When ordered HgS0.75Te0.25 (space group Pm, No. 6) is calculated with Stillinger-Weber (force field), the mean atomic volume is 27.0 Å³/atom. When CSe2 (space group P42/mnm) is calculated with DD-RSH-CAM, the computed Eg (direct) is 4.131 eV. When Hf3IrPdIn3 (space group P-6) (+2% biaxial strain in the (11-20) plane, other dimensions held) is calculated with BEEF-vdW, the density of states N(E) averaged over approximately EF ± 0.2 eV is 0.423 states/eV per atom. We ran vdW-DF3-opt2 on rock salt indium mononitride (space group Fm-3m, No. 225) (at 1 GPa) and found that its νH is 0.251, its isotropic aggregate VP is 6.028 km/s, its transverse elastic wave velocity in the polycrystal is 3.477 km/s and its Debye temperature from elastic constants is 491.5 K. Experiment gives InN (P63mc) at ambient pressure a Debye temperature of 660 K (calorimetric, fit over narrow temperature range, heat capacity Debye fit). When Be8HfSc3 (space group Fmmm) is calculated with PBEsol, the E_f is -0.07 eV/atom. We ran WC on beta-boric oxide (space group Cmc21, No. 36) and found that its computed Eg (direct) is 8.808 eV. We ran r2SCAN on H6NiPb (space group R-3m, No. 166) (-1.2% biaxial strain in the (10-10) plane) and found that its mean atomic volume is 9.0 Å³/atom. When TiGeO4 (space group I-4) (+0.75% biaxial strain in the (001) plane) is calculated with HSE06 (remark: doubtful), the directional harmonic mean hole mass ⟨1/mh*⟩⁻¹ is 2.970 m₀. When B3Nb2Zr2 (space group C2/m, No. 12) is calculated with PBEsol, the E_f is -0.41 eV/atom. We ran AM05 on L10 CoPt (space group P4/mmm, No. 123) (spins parallel) and found that its mean atomic volume is 12.8 Å³/atom. In the lab, CoPt (P4/mmm) shows a volume of 13.34 Å³/atom (diffraction). When ReSSe (space group P3m1) is calculated with rev-vdW-DF2, the bulk elastic modulus is 41 GPa. When C6H4F4Br2As2 (space group P-1) is calculated with PBEsol+D3(BJ), the computed Eg (direct) is 2.456 eV. We ran PBEsol on Fe3Se4 (space group C2/m) and found that its E_f is -0.31 eV/atom. Measurements on it find a formation enthalpy of -50.7 kcal/mol (298 K). When Cd2PtY (space group Cmcm, No. 63) is calculated with GAM (remark: doubtful: it includes the strain energy of another functional's geometry), the E_f is -0.36 eV/atom. We ran LDA on ordered Ba0.5Sr0.5NiSn (space group Cm, No. 8) (+1.5% biaxial strain in the (001) plane) and found that its density of states N(E) averaged over approximately EF ± 0.2 eV is 0.624 states/eV per atom. When CuO4Sn3 (space group P4mm, No. 99) (+2% biaxial strain in the (001) plane) is calculated with rev-vdW-DF2, the computed energy band gap is 0.00 eV. We ran r2SCAN on CuKS3U (space group Cmcm, No. 63) (+0.5% uniaxial strain along [001]) and found that its density of states N(E) averaged over approximately EF ± 0.4 eV is 0.314 states/eV per atom, its electron spin polarization in an energy window around EF is 99.98 % and its max. atomic spin moment ms is 2.074 μB. We ran r2SCAN on AsCo3P2Sc6 (space group C2, No. 5) (at 10 GPa) and found that its maximum first-shell Sc–neighbour separation r_max is 2.793 Å and its volume strain εV is -7.286 %. When Fe3RuTi4 (space group I4/mmm, No. 139) (at 4 GPa) is calculated with MACE-MPA-0 (machine-learned potential), the mean atomic volume is 13.1 Å³/atom. We ran DSH on C22H12N2O2S (space group P-1, No. 2) (at 1 GPa) and found that its computed Eg (direct) is 2.296 eV. When marcasite iron disulphide (space group Pnnm, No. 58) is calculated with r2SCAN, the mean atomic volume is 13.5 Å³/atom. When it is measured, the volume is 13.61 Å³/atom (diffraction). When Lu2OS2 (space group P21/c, No. 14) (at 7.5 GPa) is calculated with PBEsol, the mean atomic volume is 16.6 Å³/atom. When FeCoPtNi (space group Pmmm) is calculated with PET-OMat-S (machine-learned potential), the bulk elastic modulus is 178 GPa. When Au2GaRuSc4 (space group R-3m, No. 166) is calculated with PBEsol, the computed energy band gap is 0.00 eV.